compound & symmetry & case & functional & remark & result & lab value \\
\hline
Mg$_6$Mo$_2$O$_9$ & C2/m & - & r2SCAN+U & - & bulk modulus B 159 GPa & - \\
Bi$_3$SbTe$_6$ & P2$_1$/m & - & G₀W₀@r2SCAN (with r2SCAN's spin-orbit coupling added) & - & smallest direct bandgap in single-shot GW (G₀W₀) with spin–orbit effects 0.64 eV; computed energy difference between the lowest direct and fundamental quasiparticle gaps (G₀W₀ including spin–orbit coupling) 0.03 eV & - \\
NaLaRu$_3$OsAs$_4$ & P2 & - & r2SCAN meta-GGA & - & computed bandgap energy 0.00 eV & - \\
CoGeNS$_2$ & P2$_1$ & - & r2SCAN+rVV10 & - & computed bandgap energy 0.14 eV & - \\
TiIrO4 & Pc & no spin & r2SCAN meta-GGA & - & enthalpy of formation -2.07 eV per atom & - \\
Fe$_7$Al$_8$ & Cmmm & - & r2SCAN meta-GGA & - & shear modulus μ 70 GPa; Young's modulus of elasticity 172 GPa & - \\
Ni$_5$Rh$_6$Be$_5$ & P4/mmm & - & r2SCAN meta-GGA & - & volume per atom 10.8 A^3/atom & - \\
Co$_5$SiB$_2$ (110) & I4/mcm & - & r2SCAN meta-GGA & - & E$_{surf}$ 2.48 J/m2 & - \\
NaIn4GeSb3 & P-43m & - & r2SCAN+rVV10 & - & ρ 5.51 g/cc; formation energy ΔE$_{cp}$ relative to the most competing phases 6 meV/atom; atomisation energy per atom 2.89 eV per atom; N(E$_F$) 0.00 per eV per atom & - \\
BaFe$_2$TeO$_6$ & Cmc2$_1$ & - & r2SCAN meta-GGA & - & magnetization M 0.00 μB per atom & - \\
TbFe2SiC & Cmcm & double counting: fixed, kelvin: 600 & PBEsol+DMFT at 600 K with a fixed double counting, paramagnetic & 4f levels left out; 4f moments left out & paramagnetic DMFT band gap 0.0 eV; DMFT mass enhancement 1.80; Sommerfeld constant per formula unit calculated within DMFT 30.8 mJ/(mol K²); DMFT long-time local moment along one axis in the paramagnetic state, maximum over sites 0.60 μB; maximum root-mean-square z component of the instantaneous local moment in DMFT 1.85 μB & - \\
NbV$_6$W$_2$ & P-3m1 & double counting: fixed, bands: r2scan, kelvin: 600 & r2SCAN+DMFT at 600 K with a fixed double counting, paramagnetic & - & paramagnetic DMFT band gap 0.0 eV; DMFT mass enhancement 1.21; Sommerfeld constant per formula unit calculated within DMFT 33.3 mJ/(mol K²); DMFT long-time local moment along one axis in the paramagnetic state, maximum over sites 0.30 μB; maximum root-mean-square z component of the instantaneous local moment in DMFT 1.87 μB & - \\
Y2Fe3Ir & R-3m & - & r2SCAN meta-GGA & - & ρ 8.68 g/cc; formation energy ΔE$_{cp}$ relative to the most competing phases 49 meV/atom; N(E$_F$) 0.40 per eV per atom & - \\
CaBe$_5$P$_4$ (10-10) & R3m & - & r2SCAN meta-GGA & may be polar & E$_{surf}$ 0.65 J/m2 & - \\
Y2Pt3Si & Pc & no spin & r2SCAN meta-GGA & - & ρ 11.38 g/cc; atomisation energy per atom 6.27 eV per atom; N(E$_F$) 0.338 per eV per atom & - \\
Ti$_2$TaO$_6$ (100) & C2/m & - & r2SCAN+U & - & E$_{surf}$ 1.26 J/m2 & - \\
RaBaSiO$_4$ & Pnma & - & r2SCAN meta-GGA & - & enthalpy of formation -3.22 eV per atom & - \\
Rb$_2$BiCu$_3$F$_{11}$ & Cm & - & r2SCAN+U & - & volume per atom 16.4 A^3/atom & - \\
LaCo$_2$Al & Pmmn & ISPIN = 1 & r2SCAN meta-GGA & - & volume per atom 18.6 A^3/atom & - \\
L10 NiPt & - & - & r2SCAN meta-GGA & - & largest local moment 0.93 μB; magnetization 0.54 T; absolute spin polarisation at the Fermi level 58 %; magnetic energy difference ΔE = E$_{other}$ − E$_{FM}$ (lowest-energy other order) 4 meV per magnetic atom & Ni0.5Pt0.5 (alloy, Fm-3m): ordered moment 0.28 μB (for Ni, magnetic diffuse neutron scattering), saturation moment per atom 0.22 μB (average moment per atom) \\
Gd2RuO5 & Pnma & - & PET-OMat, harmonic, on a structure that the potential relaxed and DFT didn't & - & lowest Γ-point optical phonon frequency from a machine-learned potential (negative if imaginary) 41 1/cm; maximum phonon frequency at Γ from a machine-learned interatomic potential (no NAC) 692 1/cm; minimum phonon frequency over cell-doubling q-points with a machine-learned interatomic potential (negative values denote imaginary frequencies) 35 1/cm; wavenumber of the largest imaginary mode from a machine-learned force field (written as negative, 0 if absent) 0 1/cm; highest phonon frequency from a machine-learned interatomic potential 692 1/cm; first moment of the normalised phonon DOS from a machine-learned potential 290 1/cm & - \\
Ba$_4$SnIr$_2$O$_{12}$ & R-3m & - & r2SCAN meta-GGA & - & shear modulus μ 61 GPa; Young's modulus of elasticity 155 GPa & - \\
Ti$_{10}$Cr$_2$Mn$_5$C$_2$ & I4/mmm & - & r2SCAN meta-GGA & - & bulk modulus B 113 GPa & - \\
AgAu$_2$BiO & P2$_1$/c & - & r2SCAN+rVV10 & - & enthalpy of formation -0.44 eV per atom & - \\